Computed values

According to DFT (PBE), Bi₂VK₄ (Cmcm) has a volume of 42.8 Å³ per atom.
At the DFT (PBE) level, ZrV₂Si₂ (I4/mmm) shows a volume of 15.4 Å³ per atom.
At the r2SCAN+rVV10 level, B20 nickel monosilicide shows a volume of 11.1 Å³ per atom. Measurements on NiSi (Pnma) find a volume of 12.09 Å³/atom (diffraction).
At the DFT (PBEsol) level, GeO2 (P41212) (at 4 GPa) shows a volume of 12.6 Å³ per atom. Experimentally, GeO2 (P42/mnm) at ambient pressure has a volume of 9.22 Å³/atom (diffraction).
At the DFT (PBE) level, CrCuKN₂ (P4̄m2) shows a volume of 15.5 Å³ per atom.
At the DFT (PBEsol) level, ZrNbO4 (C2/m) shows a volume of 13.2 Å³ per atom.
According to DFT (PBE), TiMoAl4 (F222) has a volume of 16.0 Å³ per atom.
At the WC level, Co₃BeO₄ (I4̄2m) (remark: not the ground state) shows a volume of 9.7 Å³ per atom.
At the DFT (PBEsol) level, BiAuO₂ (P4mm) shows a volume of 15.2 Å³ per atom.
At the LDA+U level, SrPbTi2O6 (P4/mmm) shows a volume of 11.8 Å³ per atom.
According to DFT (PBEsol), TlCuO₂ (P6₃/mmc) has a volume of 15.3 Å³ per atom.
According to DFT (PBEsol), InSc₃Y₄N₈ (P2/m) (-2% axial strain in the [001] direction) has a volume of 12.8 Å³ per atom.
At the DFT-LDA level, Mg₃SeTe₂ (Imm2) shows a volume of 30.5 Å³ per atom.
According to DFT-LDA, tellurium-I has a volume of 32.1 Å³ per atom. In experiments on Te (P3121), the volume is 33.94 Å³/atom (diffraction).
At the SCAN level, TiHfCSi (Pmn2₁) shows a volume of 14.2 Å³ per atom.
According to SevenNet-0 (machine-learned potential), La2TiO5 (Pnma) has a volume of 15.7 Å³ per atom. Experiment gives La2TiO5 (Pnma) a volume of 15.32 Å³/atom (diffraction).